Calculated properties

hexagonal YGePI2 (P-6m2), at 6 GPa / r2SCAN+rVV10 / unit-cell edge length a: 4.255 Å / lattice constant c: 10.41 Å / volumetric mass density: 4.543 g/cm³ / average distance from each atom to its closest neighbor: 2.830 Å / Ge-site bond length averaged over the 6 nearest neighbours: 3.078 Å
tetragonal LiSbSe2 (I4_1/amd) / r2SCAN meta-GGA / unit-cell edge length a: 5.657 Å / lattice constant c: 11.47 Å / volumetric mass density: 5.189 g/cm³ / average distance from each atom to its closest neighbor: 2.829 Å / shortest Se nearest-neighbour distance: 2.829 Å / maximum first-shell bond length around selenium: 2.886 Å
wurtzite indium nitride, at 4.5 GPa / DFT (PBEsol) / unit-cell edge length a: 3.502 Å / lattice constant c: 5.652 Å / volumetric mass density: 7.128 g/cm³ / average distance from each atom to its closest neighbor: 2.134 Å / shortest N nearest-neighbour distance: 2.134 Å / maximum first-shell bond length around nitrogen: 2.143 Å [experiment: InN (P63mc) at ambient pressure: density = 6.81 g/cm³ (298 K); InN (hexagonal, P63mc): a = 3.548 Å (unstrained)]
orthorhombic Sb2WO6 (Aea2), under biaxial strain of +2% in the (010) plane / DFT (PBEsol) / unit-cell edge length a: 5.420 Å / b-axis lattice constant: 16.39 Å / lattice constant c: 5.528 Å / volumetric mass density: 7.077 g/cm³ / average distance from each atom to its closest neighbor: 1.934 Å / shortest Sb nearest-neighbour distance: 2.046 Å [experiment: unstrained Sb2WO6 (tungstibite, P21212): density = 6.9 g/cm³ (single crystal)]
monoclinic NiCoFe2 (P2/m), under biaxial strain of -2.4% in the (100) plane / DFT (PBE) / unit-cell edge length a: 2.483 Å / b-axis lattice constant: 3.889 Å / lattice constant c: 4.628 Å / volumetric mass density: 8.632 g/cm³ / average distance from each atom to its closest neighbor: 2.388 Å / shortest Co nearest-neighbour distance: 2.381 Å
rhombohedral Pb2Si3C3Sn2 (R3m) / rev-vdW-DF2 / unit-cell edge length a: 3.250 Å / lattice constant c: 62.64 Å / volumetric mass density: 6.712 g/cm³ / average distance from each atom to its closest neighbor: 2.154 Å
1T-titanium diselenide (P-3m1), under biaxial strain of +1% in the (0001) plane / PBE+D3(BJ) / unit-cell edge length a: 3.516 Å / lattice constant c: 5.827 Å / volumetric mass density: 5.477 g/cm³ / average distance from each atom to its closest neighbor: 2.548 Å / shortest Ti nearest-neighbour distance: 2.548 Å / maximum first-shell bond length around titanium: 2.548 Å [experiment: unstrained TiSe2 (hexagonal, P-3m1): density = 5.26 g/cm³; unstrained TiSe2 (trigonal C6, P-3m1): a = 3.548, c = 5.988 Å (298 K)]
trigonal Sn2Ti2S7Se (P3m1), uniaxially strained by +2.4% along [1-100] / PBE+D3(BJ) / unit-cell edge length a: 3.601 Å / lattice constant c: 23.01 Å / volumetric mass density: 4.147 g/cm³ / average distance from each atom to its closest neighbor: 2.498 Å / shortest Ti nearest-neighbour distance: 2.410 Å / maximum first-shell bond length around titanium: 2.652 Å
tetragonal PbSnBa2O6 (P4/mmm), at 12 GPa / r2SCAN meta-GGA / unit-cell edge length a: 4.113 Å / lattice constant c: 8.236 Å / volumetric mass density: 8.301 g/cm³ / average distance from each atom to its closest neighbor: 2.204 Å / shortest Ba nearest-neighbour distance: 2.884 Å / maximum first-shell bond length around barium: 2.936 Å
rutile-type ruthenium dioxide, under biaxial strain of +1.2% in the (001) plane / r2SCAN meta-GGA / unit-cell edge length a: 4.536 Å / lattice constant c: 3.086 Å / volumetric mass density: 6.960 g/cm³ / average distance from each atom to its closest neighbor: 1.951 Å / shortest O nearest-neighbour distance: 1.951 Å / maximum first-shell bond length around oxygen: 1.990 Å [experiment: unstrained RuO2 (P42/mnm): density = 7 g/cm³; unstrained RuO2 (tetragonal, P42/mnm): a = 4.491, c = 3.106 Å]
orthorhombic Pd3Rb2Te4 (Fddd), uniaxially strained by +3% along [100] / DFT (PBE) / unit-cell edge length a: 7.116 Å / b-axis lattice constant: 11.80 Å / lattice constant c: 28.67 Å / volumetric mass density: 5.519 g/cm³ / average distance from each atom to its closest neighbor: 2.929 Å / shortest Te nearest-neighbour distance: 2.649 Å
hexagonal Pt2Mn3W3 (P-6m2) / DFT (PBEsol) / unit-cell edge length a: 5.470 Å / lattice constant c: 4.237 Å / volumetric mass density: 16.74 g/cm³ / average distance from each atom to its closest neighbor: 2.587 Å / shortest Mn nearest-neighbour distance: 2.512 Å / maximum first-shell bond length around manganese: 2.958 Å
monoclinic V2WNbO8 (P2/m) / DFT (PBE) / unit-cell edge length a: 4.747 Å / b-axis lattice constant: 2.937 Å / lattice constant c: 9.493 Å / volumetric mass density: 6.358 g/cm³ / average distance from each atom to its closest neighbor: 1.972 Å / lattice angle β of the conventional cell: 91.31 degrees
tetragonal TiCuLi2 (P4/mmm), at 16 GPa / DFT (PBEsol) / unit-cell edge length a: 3.402 Å / lattice constant c: 4.177 Å / volumetric mass density: 4.304 g/cm³ / average distance from each atom to its closest neighbor: 2.406 Å / Li-site bond length averaged over the 12 nearest neighbours: 2.598 Å
trigonal AlIn2N3 (P-3m1), at 8 GPa / DFT (PBE) / unit-cell edge length a: 3.136 Å / lattice constant c: 7.777 Å / volumetric mass density: 7.485 g/cm³ / average distance from each atom to its closest neighbor: 2.193 Å / In-site bond length averaged over the 6 nearest neighbours: 2.290 Å
orthorhombic NiFeB (Fmmm), uniaxially strained by -1.5% along [001] / DFT (PBEsol) / unit-cell edge length a: 4.166 Å / b-axis lattice constant: 6.984 Å / lattice constant c: 7.031 Å / volumetric mass density: 8.141 g/cm³ / average distance from each atom to its closest neighbor: 2.107 Å / shortest Fe nearest-neighbour distance: 2.124 Å
orthorhombic Ti3W3Zr2Si8 (Pmm2), uniaxially strained by +1.5% along [001] / DFT (PBE) / unit-cell edge length a: 3.123 Å / b-axis lattice constant: 8.032 Å / lattice constant c: 10.14 Å / volumetric mass density: 7.192 g/cm³ / average distance from each atom to its closest neighbor: 2.621 Å / shortest Si nearest-neighbour distance: 2.591 Å
orthorhombic MoNb3O8 (Cmmm) / r2SCAN meta-GGA / unit-cell edge length a: 6.878 Å / b-axis lattice constant: 6.915 Å / lattice constant c: 5.930 Å / volumetric mass density: 5.918 g/cm³ / average distance from each atom to its closest neighbor: 2.010 Å / shortest Nb nearest-neighbour distance: 2.001 Å
trigonal Bi2Se (P-3m1) / DFT (PBEsol) / unit-cell edge length a: 4.168 Å / lattice constant c: 23.98 Å / volumetric mass density: 9.149 g/cm³ / average distance from each atom to its closest neighbor: 3.011 Å / shortest Se nearest-neighbour distance: 2.930 Å / maximum first-shell bond length around selenium: 3.226 Å
cubic NiRhHf4 (F-43m) / DFT (PBE) / unit-cell edge length a: 12.17 Å
thortveitite (scandium disilicate), under biaxial strain of +3% in the (001) plane / DFT (PBE) / unit-cell edge length a: 6.750 Å / b-axis lattice constant: 8.835 Å / lattice constant c: 4.615 Å / volumetric mass density: 3.208 g/cm³ / average distance from each atom to its closest neighbor: 1.732 Å / shortest Si nearest-neighbour distance: 1.635 Å [experiment: Sc2Si2O7 (C2/m): a = 6.503, b = 8.498, c = 4.682 Å (structure refinement, on the paper's own axes); unstrained Sc2Si2O7 (thortveitite, C2/m): density = 3.3 g/cm³]
Sr2HfTiO6 (P4/mmm), +1.2% uniaxial strain along [001] / DFT (PBEsol) / unit-cell edge length a: 5.627 Å / lattice constant c: 4.067 Å / volumetric mass density: 6.416 g/cm³ / average distance from each atom to its closest neighbor: 2.141 Å / shortest O nearest-neighbour distance: 1.936 Å / maximum first-shell bond length around oxygen: 2.043 Å
monoclinic Al6Ru2Rh (C2/m), at 15 GPa / DFT (PBE) / unit-cell edge length a: 8.028 Å / b-axis lattice constant: 5.753 Å / lattice constant c: 6.411 Å / volumetric mass density: 5.584 g/cm³ / average distance from each atom to its closest neighbor: 2.455 Å / Ru-site bond length averaged over the 10 nearest neighbours: 2.531 Å
orthorhombic Ga2PdLa (Cmmm), uniaxially strained by -2% along [001] / DFT (PBE) / unit-cell edge length a: 4.360 Å / b-axis lattice constant: 18.59 Å / lattice constant c: 4.249 Å / volumetric mass density: 7.422 g/cm³ / average distance from each atom to its closest neighbor: 2.732 Å / shortest Ga nearest-neighbour distance: 2.528 Å